CoPdS2 (C2) by r2SCAN → density 5.27 g/cm3, cohesive energy of the solid 4.12 eV atom⁻¹, DOS at E_F 0.175 per eV per atom
CuLa2NiO5 (C2/c) by r2SCAN+U → magnetization M 0.00 μB per atom
CMn4N (I-4m2) by optB86b-vdW → largest atom-resolved magnetic moment 2.09 μ_B, saturation magnetization 0.00 T, Fermi-level spin polarization magnitude 0.00 %, FM stabilisation energy against the most favourable competing order -61 meV per magnetic atom
GaNi2Ta3 (C2/m) by r2SCAN → formation enthalpy -0.32 eV atom⁻¹
GaTiN (Cmce) by r2SCAN → density 5.77 g/cm3, energy relative to competing phases 56 meV/atom, cohesive energy of the solid 5.34 eV atom⁻¹, DOS at E_F 0.34 per eV per atom
CaF2OPt (P2_1/c) by r2SCAN → largest atom-resolved magnetic moment 0.26 μ_B, saturation magnetization 0.00 T, FM stabilisation energy against the most favourable competing order -9 meV per magnetic atom
zirconium(IV) oxide (Pbcn), no spin by r2SCAN → volume 12.4 A^3/atom; vs expt.: ZrO2 (P21/c): volume 11.88 Å³/atom (diffraction)
β-chromium orthophosphate (011) surface (Cmcm) by r2SCAN+U → surface formation energy 1.24 J/m2